Calculations on orthorhombic VSnS4 [Cmmm, No. 65] (external pressure of 1 GPa) with PBEsol yield a longest V–neighbour distance in the first coordination sphere of 2.349 Å and a volume change of -1.114 %. Calculations on rhombohedral MnFe2CoNi12 [R-3m, No. 166] with PBEsol yield an average volume per atom of 10.6 A^3/atom. With PBEsol, we obtain for orthorhombic LiCuBr2 [Pmn21, No. 31] (remark: without LO-TO splitting) a highest-frequency Γ mode without LO–TO splitting of 338 cm⁻¹. With PBE, we obtain for HfZrSi2O8 [I-4m2] a formation energy of -3.18 eV/atom. With HSE06, we obtain for monoclinic Mn3SSe2 [C2/m, No. 12] a largest atomic spin magnetic moment of 4.400 μB. Calculations on tetragonal HfZrTi2S8 [P422, No. 89] with PBEsol yield a lattice parameter along the a axis of 6.185 Å, a unit-cell parameter c of 5.939 Å, a mass density of 4.545 g cm⁻³ and a mean nearest-neighbor separation of 2.376 Å. Calculations on rhombohedral ZrSi5N8 [R-3m, No. 166] with r²SCAN yield a CBM effective mass of 0.51 m_0. Calculations on cubic BN with LDA yield a modulus of rigidity (Hill average) of 405.2 GPa, a polycrystalline Young's modulus (Hill) of 905.3 GPa, a C11 of 820.5 GPa, a C12 of 180.7 GPa and a C44 of 474.6 GPa. Experiment gives BN (F-43m) a shear modulus of 405 GPa (cubic, polycrystal, 298 K, binderless sintered, grain size 2-12 um), a Young's modulus of 860 GPa (cubic), a C11 of 820 GPa, a C12 of 190 GPa (cubic, 298 K) and a C44 of 480 GPa (cubic). With PBEsol, we obtain for chalcopyrite MgSiP2 a C13 of 65.12 GPa, a C33 of 78.14 GPa, a C44 of 49.62 GPa, a ν (Hill average) of 0.315, a polycrystalline longitudinal elastic wave velocity vl of 7.164 km/s and a polycrystalline transverse sound velocity of 3.723 km/s. With LDA, we obtain for trigonal Ru2PtNi [P3m1, No. 156] (remark: doubtful: it includes the strain energy of another functional's geometry) a formation energy of 0.05 eV/atom. Calculations on FeCoPdCu [Pmmm] (+3% biaxial strain in the (001) plane, other dimensions held) with PBE yield a mean density of states in a window of roughly ±0.2 eV centred on EF of 0.863 states/eV per atom, a Fermi-surface average of vF of 2.833 10⁵ m/s, a spin polarisation in the vicinity of the Fermi level of -63.17 % and a largest atomic spin magnetic moment of 3.009 μB. Calculations on hexagonal SnReS4 [P-6m2, No. 187] with rev-vdW-DF2 yield a formation energy of -0.26 eV/atom. With PET-OMat-S (machine-learned potential), we obtain for Mn2SSe [P4mm] (remark: doubtful: it includes the strain energy of another functional's geometry) a formation energy of -0.45 eV/atom. Calculations on hexagonal CdS [P63mc, No. 186] (at the lattice parameters of CdSe) with PET-OMat-S (machine-learned potential) (remark: without LO-TO splitting) yield a highest-frequency Γ mode without LO–TO splitting of 232 cm⁻¹. As measured, CdS (F-43m) has a highest zone-centre phonon of 246 cm⁻¹ (film, 4.1 nm, 100 K, in situ resonant Raman). With rev-vdW-DF2, we obtain for trigonal CoAgNi [P3m1, No. 156] ([0001] axis strained uniaxially by -1.5%) (remark: doubtful) an average volume per atom of 12.9 A^3/atom. With PBEsol, we obtain for orthorhombic HgZn3Se2Te2 [Pmm2, No. 25] ([100] axis strained uniaxially by +0.5%) (remark: doubtful: the gap is so narrow that the bands may be inverted) a CBM effective mass of 0.04 m_0. Calculations on antiperovskite Co3ZnC with PBE yield a mean density of states in a window of roughly ±0.2 eV centred on EF of 0.735 states/eV per atom, a spin polarisation in the vicinity of the Fermi level of -57.57 %, a modulus of rigidity (Hill average) of 113.7 GPa, a polycrystalline Young's modulus (Hill) of 291.1 GPa, a C11 of 432.1 GPa and a C12 of 115.8 GPa. Calculations on alpha-BiFeO3 (biaxially strained by +1.5% in the (0001) plane) with PBEsol (remark: doubtful) yield a directionally averaged hole effective mass (harmonic mean) of 3.441 m_0. With PET-OMat-S (machine-learned potential), we obtain for tetragonal HfSi5N8 [I-4, No. 82] a formation energy of -1.05 eV/atom. With PBE, we obtain for orthorhombic Ti2NbWCo8 [Pmm2, No. 25] (biaxially strained by +2% in the (010) plane) a mean density of states in a window of roughly ±0.4 eV centred on EF of 1.506 states/eV per atom, a spin polarisation in the vicinity of the Fermi level of -10.82 % and a largest atomic spin magnetic moment of 0.486 μB. With PBE+D3(BJ), we obtain for trigonal ordered Mg0.25Zn0.75O [P3m1, No. 156] (biaxially strained by -1.2% in the (0001) plane) a directionally averaged hole effective mass (harmonic mean) of 0.697 m_0. Calculations on cubic Ta3Ag [Pm-3m, No. 221] with PBEsol yield an average volume per atom of 17.3 A^3/atom. With LDA, we obtain for elpasolite Cs2AgSbCl6 ((110) plane strained biaxially by +2%, remaining dimensions unchanged) a directionally averaged hole effective mass (harmonic mean) of 0.363 m_0. With PBE, we obtain for tetragonal Sr2RhO4 [I4/mmm, No. 139] a net magnetic moment μ of 0.12 μ_B/atom. With PBE, we obtain for orthorhombic Ge7C [Amm2, No. 38] a formation energy of 0.33 eV/atom. Calculations on orthorhombic V2Rh3Sn2As [Pbam, No. 55] with PBE yield a lattice parameter along the a axis of 5.553 Å, a lattice parameter b of 10.52 Å and a unit-cell parameter c of 4.379 Å. Calculations on Zn5S3Se2 [R3m] (-2.4% uniaxial strain along [1-100]) with LDA yield a directionally averaged hole effective mass (harmonic mean) of 0.340 m_0, a strain-induced change in total energy of 3.510 meV per atom and a stress along the uniaxial loading direction (positive for tension) of -2.225 GPa. With PET-OMat-S (machine-learned potential), we obtain for monoclinic Li2N2S3O3 [C2, No. 5] ([100] axis strained uniaxially by +1%) a strain-induced change in total energy of 0.147 meV per atom and a stress along the uniaxial loading direction (positive for tension) of 0.297 GPa. Calculations on SnSi3 [R3m] with PBE yield an average volume per atom of 24.0 A^3/atom. Calculations on monoclinic K4AgAuP2 [C2/m, No. 12] (ordering with C2/m symmetry, 33% of pairs unlike) with PET-MAD-S 1.6 (machine-learned potential) yield a formation energy of -0.54 eV/atom. Calculations on monoclinic CoPt3SiGe3 [Pm, No. 6] with MACE-MPA-0 (machine-learned potential) yield a lowest zone-center optical phonon frequency (negative if imaginary) of 53.98 cm⁻¹. Calculations on trigonal Cs2CuInCl6 [P-3m1, No. 164] with PBEsol (remark: doubtful) yield a lowest zone-center optical phonon frequency (negative if imaginary) of -28.03 cm⁻¹.